Calculated properties

| Formula | Symmetry | System | Functional | Volume [Å^3/atom] | experiment |
|---|---|---|---|---|---|
| Bi1 Ca2 Sb2 | No. 71 | - | MACE-MPA-0 (machine-learned potential) | 31 | - |
| Hg2 Se3 Zn1 | No. 156 | - | SOGGA | 26 | - |
| Ba2 Br2 Hg1 O2 | No. 12 | uniaxially strained by +2.4% along [001] | SevenNet-l3i5+D3(BJ) (machine-learned potential) | 27 | - |
| P5 Y1 | No. 11 | uniaxially strained by -1.6% along [010] | MACE-MPA-0 (machine-learned potential) | 21 | - |
| Cu4 Mo1 | No. 166 | - | EAM (force field) | 13 | - |
| S3 Se2 Sn3 Te1 | No. 156 | - | vdW-DF2 | 29 | - |
| Ge | No. 11 | - | PBEsol | 24 | Ge (Fd-3m): volume 22.64 Å³/atom (298 K, diffraction) |
| Al3 Ga1 N4 | No. 115 | - | PET-OMat-S (machine-learned potential) | 11 | - |
| Cs1 H6 Ir1 Pb1 | No. 156 | - | optB88-vdW | 16 | - |
| SrCuGe3 | I4mm | - | HSE12s | 20 | - |
| Mg2 N4 Si1 Sn1 | No. 121 | - | r2SCAN | 12 | - |
| MnTe5 | P2/m | - | PBEsol | 29 | - |
| Ga1 Pt2 Sb1 Zr2 | No. 122 | - | PET-OMAD-S (machine-learned potential) | 20 | - |
| Ni1 V5 | No. 2 | - | PBEsol | 12 | - |
| Ge1 O4 Zr1 | No. 141 | (001)-plane biaxial strain: +0.5% | PBEsol | 12 | unstrained Ge1 O4 Zr1 (I41/a): volume 10.41 Å³/atom (diffraction) |
| HfVW2 | F-43m | - | r2SCAN | 16 | - |
| Pt1 Se3 Ta1 Te1 | No. 8 | - | r2SCAN+D3(BJ)-ATM | 24 | - |
| Ac1 Cl1 S1 | No. 216 | - | BEEF-vdW | 30 | - |
| zinc-blende BeS | F-43m | -1% biaxial strain in the (111) plane | PBEsol | 14 | - |
| La1 O1 Sn1 | No. 129 | - | r2SCAN | 23 | - |
| Al1 Se2 Y3 | No. 12 | - | r2SCAN | 25 | - |
| S2 Zr1 | No. 11 | - | BLYP | 22 | - |
| Cd1 Mg2 Se4 Zn1 | No. 121 | - | PET-OMAD-S+D3(BJ) (machine-learned potential) | 25 | - |
| ZrNbCGe | P-3m1 | - | SG4 | 15 | - |
| Ga1 Ir1 Ti1 Zn1 | No. 216 | - | SCAN | 14 | - |
| As1 Ti1 | No. 194 | at a pressure of 2.5 GPa | HSE06 | 17 | - |
| InGa2AlAs4 | I-4 | - | PBEsol | 24 | - |
| Ni4 Sn1 Zr1 | No. 216 | - | r2SCAN+rVV10 | 13 | - |
| Cd3 Mg1 Se4 | No. 215 | - | HSE06 | 28 | - |
| BP | R-3m | - | r2SCAN | 12 | BP (F-43m): volume 11.68 Å³/atom (diffraction) |
| Ba1 F6 Fr2 Sr1 | No. 225 | - | PET-MAD-S 1.6 (machine-learned potential) | 24 | - |
| CsMgRhCl6 | P312 | - | BEEF-vdW | 31 | - |